Simulation summary

Crystal; Symmetry; Case; Method; Remark; Result; observed
zinc-blende indium(III) phosphide; -; ε_biax = +0.5% in the (001) plane; GFN1-xTB (tight binding); -; "energy difference ΔE with respect to the unstrained lattice 0.316 meV per atom; average in-plane stress (tensile positive) 0.381 GPa"; -
CdZn5S4Se2; #156; uniaxial [1-100] strain of -0.8%; MACE-MPA-0+D3(BJ) (machine-learned potential); -; "energy difference ΔE with respect to the unstrained lattice 0.287 meV per atom; σ_uniaxial (tensile > 0) -0.546 GPa"; -
EuAg2Ga; #62; -; PBE+U; -; net magnetization 1.79 Bohr magnetons per atom; -
Sn3Ge3N8; #5; -; PBE; -; electron effective mass 0.11 m₀; -
Na2CdSnSe4; #12; under biaxial strain of -2.25% in the (010) plane, other dimensions fixed; LDA; -; "energy difference ΔE with respect to the unstrained lattice 7.531 meV per atom; average in-plane stress (tensile positive) -2.476 GPa"; -
Y6ScInN8; C2/m; -; PET-MAD-S 1.6 (machine-learned potential); without LO-TO splitting; highest Γ-point phonon frequency 579 cm⁻¹; -
AgCuAl2; #187; ε_biax = -1.5% in the (0001) plane; EAM (force field); doubtful: it relaxed to a cell whose proportions differ from the given one's by over 8%; mean atomic volume 15.4 A^3/atom; -
CePbIn2O6; R32; -; SevenNet-0 (machine-learned potential); -; lowest zone-centre optic mode frequency (negative when imaginary) -148.0 cm⁻¹; -
AlIn3O6; #148; -; r2SCAN; -; electron effective mass 0.23 m₀; -
ZnSnO2; #6; -; rev-vdW-DF2; -; "ρ 5.880 g/cm^3; average nearest-neighbour interatomic distance 2.025 Å; lattice parameter along the a axis 3.530 Å; unit-cell parameter b 3.417 Å; c-axis length 5.213 Å; ∠(a, c) of the conventional cell 104.0 °"; -
Co5C8; #216; -; PBEsol; doubtful; "density of electronic states g(E) within roughly 0.4 eV on either side of the Fermi level 0.584 states/eV per atom; spin polarization around the Fermi energy -1.03 %"; -
Al2NAs; Pmn21; +1% uniaxial strain along [100]; LDA; -; mean atomic volume 15.1 A^3/atom; -
beta-lutetium pyrosilicate; -; uniaxial [100] strain of +2.4%; PBEsol; without LO-TO splitting; highest Γ-point phonon frequency 1048 cm⁻¹; -
distrontium cuprate; #71; -; r2SCAN; -; theoretical E_g 0.00 eV; optical gap 1.5 eV (roughly, the absorption edge, at an unstated temperature)
Hf3Mo3CN5; #10; lattice fixed to that of Hf3Zr3CN5; PBEsol; -; "average nearest-neighbour interatomic distance 2.179 Å; Mo-site bond length averaged over the 6 nearest neighbours 2.288 Å"; -
GaAlNP; #25; -; PET-MAD-S 1.6 (machine-learned potential); -; mean atomic volume 15.1 A^3/atom; -